First-principles data

* rhombohedral VAlGe2 (R3m): revPBE E_f 0.1 eV per atom
* orthorhombic Ge2BiSb3Te8 (C222): revPBE calculated Eg 0.0 eV
* tetragonal potassium hexafluoroantimonate(V) (P4_2/mcm): revTPSS calculated Eg 5.4 eV
* GaAl2P3 (P3m1): MACE-MPA-0 (machine-learned potential) V/N 21 A^3/atom
* orthorhombic Ti4CN3 (Cmmm): DFT-r2SCAN lattice parameter a 6.033 Å, b lattice parameter 8.526 Å, lattice parameter c 3.010 Å, mass density 5.266 g/cm³, mean nearest-neighbor separation 2.121 Å, shortest Ti nearest-neighbour distance 2.108 Å
* wurtzite zinc telluride, uniaxial strain ∥ [0001]: -3%: bond-order (force field) elastic strain energy 5.930 meV per atom, stress along the uniaxial loading direction (positive for tension) -2.291 GPa
* tetragonal ordered SrHf0.5Zr0.5SO2 (I4/m): DFT (LDA) lattice parameter a 5.718 Å, lattice parameter c 9.997 Å, mass density 5.823 g/cm³, mean nearest-neighbor separation 2.306 Å
* perovskite-type Rh3YB, under biaxial strain of +1.5% in the (110) plane: DFT-PBEsol V/N 15 A^3/atom [measured: unstrained Rh3YB (Pm-3m): volume 14.44 Å³/atom (diffraction)]
* orthorhombic NbCu (Cmcm): AM05 near-Fermi-level density of states (DOS, window half-width ≈ 0.2 eV) 0.788 states/eV per atom
* rutile VO2 (P42/mnm), +1.6% biaxial strain in the (100) plane: DFT-r2SCAN near-Fermi-level density of states (DOS, window half-width ≈ 0.2 eV) 0.461 states/eV per atom, spin polarization near EF 100 %, highest spin moment of any atom 1.118 μB
* In3Al2As2Sb3 (Imm2), +3% shear strain between [010] and [100]: CHGNet 0.3.0 (machine-learned potential) elastic strain energy 0.192 meV per atom, shear stress 0.068 GPa
* trigonal ordered In0.25Ga0.75Te (P3m1), under biaxial strain of -1.6% in the (0001) plane: PBE+D3(BJ) calculated Eg 0.3 eV
* trigonal Sn2In4Au3 (P-3m1), ordered, space group P-3m1, 67% unlike pairs: PET-OMat-S (machine-learned potential) compression modulus 44 GPa
* rhombohedral ScLa5O9 (R3): MACE-MPA-0 (machine-learned potential) frequency of the lowest Γ-point optical mode (negative values denote imaginary frequencies) 78.39 cm⁻¹
* orthorhombic NiFeMn (Imm2), (001)-plane biaxial strain: +2.4%, cell clamped out of plane: vdW-DF-cx (remark: doubtful) calculated Eg 0.0 eV
* monoclinic ordered CdSe0.25S0.25Te0.5 (Pm), under biaxial strain of +2.4% in the (001) plane: PET-OMat-S (machine-learned potential) elastic strain energy 7.026 meV per atom, avg. in-plane stress (+ = tension) 1.447 GPa
* orthorhombic InVLu (Fmm2): DFT (LDA) near-Fermi-level density of states (DOS, window half-width ≈ 0.4 eV) 0.886 states/eV per atom, highest spin moment of any atom 1.723 μB
* orthorhombic ordered Hf0.5Zr0.5O2 (Cmmm), under biaxial strain of +3% in the (001) plane: DFT-PBEsol longest Hf bond length in the first coordination shell 2.134 Å, strain component in the direction normal to (001) -1.724 %
* CdZnS2 (P3m1), -1.2% biaxial strain in the (10-10) plane: DFT-PBE V/N 23 A^3/atom
* cubic ordered Ba0.5Ca0.5TiO3 (Fm-3m), under biaxial strain of -0.75% in the (111) plane: PBE0 calculated smallest valence-to-conduction band gap at the same k-point 3.990 eV
* B2 PdMg: DFT (LDA) (remark: doubtful) average electron speed at the Fermi level 6.442 10⁵ m/s
* cubic lead titanium oxide (Pm-3m): TASK calculated Eg 2.3 eV
* BaSrTi2O6 (P4/mmm), at 6 GPa: DFT-PBE lattice parameter a 3.944 Å, lattice parameter c 7.882 Å, mass density 5.644 g/cm³, mean nearest-neighbor separation 2.122 Å, shortest Sr nearest-neighbour distance 2.740 Å, longest Sr bond length in the first coordination shell 2.789 Å
* hexagonal Tl3Br2I (P-6m2), uniaxial strain ∥ [0001]: -0.5%: DFT-PBEsol εs 18
* trigonal MoNbCN (P3m1), under biaxial strain of +2.4% in the (0001) plane: WC near-Fermi-level density of states (DOS, window half-width ≈ 0.2 eV) 0.407 states/eV per atom
* tetragonal AuCsCl3 perovskite (I4/mmm), uniaxial strain ∥ [001]: +2.4%: DFT-PBEsol frequency of the lowest Γ-point optical mode (negative values denote imaginary frequencies) 32.05 cm⁻¹
* cubic CuRh (Pm-3m), under 12 GPa pressure: DFT-PBE V/N 12 A^3/atom
* tetragonal CaBa3Sb2O (P4/mmm): DFT-r2SCAN (remark: doubtful: it includes the strain energy of another functional's geometry) E_f -1.4 eV per atom
* cubic Au2Na (Fd-3m), under biaxial strain of -1.5% in the (001) plane: PET-MAD-S 1.6 (machine-learned potential) frequency of the lowest Γ-point optical mode (negative values denote imaginary frequencies) 62.94 cm⁻¹
* Fe4PtNi3 (Cmmm), +2% uniaxial strain along [010]: DFT-PBE near-Fermi-level density of states (DOS, window half-width ≈ 0.2 eV) 0.630 states/eV per atom, spin polarization near EF -46.04 %, highest spin moment of any atom 2.727 μB, elastic strain energy 3.061 meV per atom, stress along the uniaxial loading direction (positive for tension) 4.040 GPa
* hexagonal CrVS4 (P-6m2): rVV10 E_f -0.9 eV per atom
* cubic Ge3As4 (I-43d), under biaxial strain of +0.8% in the (001) plane: DFT-PBEsol mass density 5.559 g/cm³, mean nearest-neighbor separation 2.477 Å, shortest Ge nearest-neighbour distance 2.477 Å, longest Ge bond length in the first coordination shell 2.480 Å, strain component in the direction normal to (001) -1.551 %